First-principles data

SCAN+rVV10 run on NbPtS₃Se in #6 finished: density of states within about 0.4 eV of the Fermi level = 0.422 states/eV per atom
PBEsol run on TiMo₇ in #123 finished: density of states within about 0.4 eV of the Fermi level = 0.553 states/eV per atom
PBEsol run on Nb5MoSn2 in P-4m2 finished: density of states within about 0.4 eV of the Fermi level = 1.019 states/eV per atom
vdW-DF3-opt1 run on La₃Rh₂In₂Ga in #38 finished: density of states within about 0.4 eV of the Fermi level = 0.741 states/eV per atom, energy of mixing from La3Rh2In3 and La3Rh2Ga3 in the P-62m structure = 0.568 meV/atom
GFN1-xTB (tight binding) run on GeSi4C in Imm2 finished: density of states within about 0.4 eV of the Fermi level = 0.083 states/eV per atom
PBEsol run on C54 TiSi2 in Fddd, Mg substituting for Si, 1 in 24 finished: density of states within about 0.4 eV of the Fermi level = 0.420 states/eV per atom
OFR2 run on Z-phase NbCrN, vanadium on the Nb site, doped with 25% vanadium finished: density of states within about 0.4 eV of the Fermi level = 0.449 states/eV per atom
PBEsol run on WNiP in #157 finished: density of states within about 0.4 eV of the Fermi level = 0.585 states/eV per atom
vdW-DF-cx run on Sc3Sn in Pm-3m finished: density of states within about 0.4 eV of the Fermi level = 1.602 states/eV per atom
HSE12s run on HfTi₃Mo₄C₈ in #10, neutral vacancy on the C sublattice (site 1 of 3), periodic cell with 32 atoms finished: density of states within about 0.4 eV of the Fermi level = 0.265 states/eV per atom
HSE06 run on Sc₂Se in #194 finished: density of states within about 0.4 eV of the Fermi level = 1.058 states/eV per atom
TM run on Co₂NiAg in #139 finished: density of states within about 0.4 eV of the Fermi level = 1.047 states/eV per atom, spin polarisation near the Fermi level = -70.68 %, largest spin moment on one atom = 1.813 μB
HSE06 run on YSi₂ in #191, Na on the Si site, doped with 4.17% sodium finished: density of states within about 0.4 eV of the Fermi level = 0.402 states/eV per atom
HISS run on Zr6AuGa in Pm-3 finished: density of states within about 0.4 eV of the Fermi level = 0.613 states/eV per atom
LAK run on Ba₄IrS₆ in #167 (remark: doubtful: the average over energy may be far from the value at the Fermi level itself, and can even change the other way) finished: density of states within about 0.4 eV of the Fermi level = 0.621 states/eV per atom
PBEsol run on TaMnCo₂ in #225, vanadium on the Mn site, 1 of 8 replaced finished: density of states within about 0.4 eV of the Fermi level = 0.833 states/eV per atom, spin polarisation near the Fermi level = 20.88 %, net spin moment of the cell = 43.69 μB, largest spin moment on one atom = 3.322 μB
r²SCAN+rVV10 run on CaIrNi in #12, neutral Ni antisite on the Ir site, periodic cell with 36 atoms finished: density of states within about 0.4 eV of the Fermi level = 0.703 states/eV per atom
PBEsol run on Zr2Ir3In2 in R-3m, neutral Zr vacancy, 28-atom cell finished: density of states within about 0.4 eV of the Fermi level = 0.428 states/eV per atom
r²SCAN run on TiPt₂Ga in #59 finished: density of states within about 0.4 eV of the Fermi level = 0.529 states/eV per atom
r²SCAN run on MgSc₄Cu₅ in #123, neutral vacancy on the Sc sublattice (site 1 of 2), periodic cell with 40 atoms finished: density of states within about 0.4 eV of the Fermi level = 0.654 states/eV per atom
r²SCAN+rVV10 run on Y12Ni6Sn in Im-3, Pt substituting for Ni, 1 in 12 finished: density of states within about 0.4 eV of the Fermi level = 0.780 states/eV per atom
v2-sregTM run on paramelaconite (Cu₄O₃) finished: density of states within about 0.4 eV of the Fermi level = 0.276 states/eV per atom, spin polarisation near the Fermi level = 7.73 %, largest spin moment on one atom = 0.535 μB [expt.: ordered moment 0.46 μB (for Cu, on Cu²⁺, the only magnetic site, by neutron diffraction, on a natural single crystal)]
r²SCAN+SOC run on Sc₂RuZn₄ in #129 finished: density of states within about 0.4 eV of the Fermi level = 0.247 states/eV per atom
PBEsol run on CoPt₄Ni₄ in #139, Ag on the Ni site, 1 of 12 replaced finished: density of states within about 0.4 eV of the Fermi level = 1.370 states/eV per atom, spin polarisation near the Fermi level = -50.67 %, net spin moment of the cell = 18.18 μB, largest spin moment on one atom = 1.882 μB